DFT results

LaGe2NbO8 (I-4, tetragonal) by CAM-B3LYP → lowest optical phonon at the zone centre (negative if imaginary) 93.21 cm⁻¹
Cu2O (Pn-3m), +1.5% shear strain between [110] and [001] by DFT-LDA (remark: without LO-TO splitting) → highest zone-center phonon frequency 698 cm⁻¹ [experimental value: unstrained Cu2O (cuprite, Pn-3m): highest zone-centre phonon = 605 cm⁻¹ (single crystal, infrared reflectance with Kramers-Kronig transformation)]
Ga2SbBi (I-42d, tetragonal), at the lattice parameters of In2SbBi by r2SCAN meta-GGA → density of states within about 0.2 eV of the Fermi level 0.068 states/eV per atom
BaCa4O5 (C2/m, monoclinic) by rigid-ion Morse (force field) → volume 14.9 Å³ per atom
Fe5In (P-3m1, trigonal) by DFT (PBEsol) → lowest optical phonon at the zone centre (negative if imaginary) 146.3 cm⁻¹
LuScB2O6 (R-3, rhombohedral), under uniaxial strain of +1% in the [0001] direction by r2SCAN meta-GGA → calculated band gap 5.01 eV
HfVSe3Te (P3m1, trigonal), at the lattice parameters of HfSnSe3Te by rVV10 → lowest optical phonon at the zone centre (negative if imaginary) -112.6 cm⁻¹
Hf3ZrO8 (P1, triclinic) by DFT (PBEsol) → mean electronic relative permittivity 5.230, long-wavelength refractive index (mean over directions) 2.287
Ga4Al2As5P (Cm) by DFT (PBEsol) → bulk modulus 72 GPa
Zr3C2Si (P63/mmc, hexagonal) by HSE03 → density of states within about 0.4 eV of the Fermi level 0.253 states/eV per atom
RuGe2 (Pnnm, orthorhombic) by r2SCAN meta-GGA (remark: without LO-TO splitting) → highest zone-center phonon frequency 276 cm⁻¹
TiAg2 (Cmmm, orthorhombic) by DFT (PBEsol) → density 8.695 g/cm³, mean distance to the nearest neighbour 2.819 Å, lattice constant a 4.078 Å, lattice constant b 12.22 Å, lattice constant c 4.041 Å, mean distance from the Ag site to its 12 nearest neighbours 2.878 Å